fluorite-type SnO2 [Fm-3m] by rigid-ion Morse (force field) → average volume per atom 10.9 A^3/atom; vs measured: SnO2 (P42/mnm): volume = 11.91 Å³/atom (diffraction)
GeZnO₂ [P4mm, tetragonal] by rev-vdW-DF2 → m_e* 0.73 m0
B₄N₃P [P3m1, trigonal] by PET-OMAD-S (machine-learned potential) → formation energy -0.76 eV/atom
Pb₄S₂SeTe [Cmmm, orthorhombic], under uniaxial strain of +1% in the [010] direction by DFT-PBEsol → distance from selenium to the furthest atom in its first coordination sphere 3.024 angstrom, average Poisson strain -0.066 %
W₄S₅Se₃ [Pm, monoclinic], +3% (001) biaxial strain by r²SCAN+D3(BJ) → m_e* 0.42 m0
TiSiO₄ [Cmmm, orthorhombic] by vdW-DF → m_e* 0.86 m0
SiO₂ [C222₁, orthorhombic], uniaxial strain ∥ [001]: +3%, transverse dimensions constant by BKS (force field) → strain energy 3.670 meV/atom, tension-positive uniaxial stress 2.561 GPa
KCdSb [P4/nmm] by PET-MAD-S 1.6 (machine-learned potential) → lowest ω_opt(Γ) (< 0 if imaginary) 49.60 cm⁻¹
GaAl₂B₂As₅ [Imm2, orthorhombic], under uniaxial strain of -3% in the [100] direction by DFT (LDA) → strain energy 8.711 meV/atom, tension-positive uniaxial stress -5.184 GPa
Li2RhGa [F-43m] by DFT (LDA) → DOS within ~0.2 eV of E_F 0.325 states/eV per atom, Fermi velocity averaged over the Fermi surface 7.857 10⁵ m/s
NbWO₄ [Pmn2₁, orthorhombic] by DFT-r2SCAN (remark: doubtful: it includes the strain energy of another functional's geometry) → formation energy -2.30 eV/atom
K₃FeSi₂O₇ [P6₃/mmc, hexagonal] by DFT-r2SCAN → largest on-site spin moment 4.220 μ_B
AuAg₃In [R3m, rhombohedral], -3% (0001) biaxial strain by PET-OMAD-S (machine-learned potential) → strain energy 16.50 meV/atom, avg. in-plane stress (+ = tension) -5.087 GPa
Gd₃WC₇ [Cmcm, orthorhombic] by PBE+U → net magnetic moment μ 2.00 μB per atom
TaVCN [P3m1] by SCAN → DOS within ~0.2 eV of E_F 0.620 states/eV per atom, Fermi velocity averaged over the Fermi surface 3.067 10⁵ m/s
K₂TaNbO₆ [P4/mmm, tetragonal] by r²SCAN+D3(BJ)-ATM → average volume per atom 12.7 A^3/atom
β-Ga2O3 [C2/m], +1.5% uniaxial strain along [100] by DFT-PBEsol → lattice parameter a 12.47 angstrom, unit-cell edge length b 3.037 angstrom, lattice parameter c 5.785 angstrom, volumetric mass density 5.851 g/cm³, average nearest-neighbor distance 1.869 angstrom, minimum first-shell distance around Ga 1.840 angstrom; vs measured: Ga2O3 (monoclinic beta, C2/m): a = 12.21, b = 3.04, c = 5.8 Å (on the paper's own axes); unstrained Ga2O3 (β, C2/m): density = 5.96 g/cm³
SrAgNiAs₂ [I-4m2, tetragonal], +1% (001) biaxial strain by DFT-PBEsol → DOS within ~0.2 eV of E_F 0.359 states/eV per atom, strain energy 1.015 meV/atom, avg. in-plane stress (+ = tension) 0.944 GPa
HfZr₂TiO₈ [P-4m2, tetragonal], at p = 4 GPa by PET-MAD-S 1.6 (machine-learned potential) → average volume per atom 10.7 A^3/atom
LiAg₇O₄ [R-3m, rhombohedral] by MACE-MPA-0 (machine-learned potential) → average volume per atom 18.0 A^3/atom
ZrNbN₂ [P4/mmm, tetragonal] by DFT-PBE → DOS within ~0.2 eV of E_F 0.456 states/eV per atom
LuGa₃O₆ [Cm, monoclinic] by DFT-PBEsol (remark: doubtful: it relaxed to a cell whose proportions differ from the given one's by over 8%) → lowest ω_opt(Γ) (< 0 if imaginary) 75.93 cm⁻¹
AlB₅N₆ [P-62m, hexagonal] by HSE03 → computed band gap E_g 4.86 eV
SiMoN2F4 [Amm2] by rev-vdW-DF2 → lattice parameter a 5.652 angstrom, unit-cell edge length b 8.348 angstrom, lattice parameter c 5.145 angstrom, volumetric mass density 3.120 g/cm³, average nearest-neighbor distance 1.711 angstrom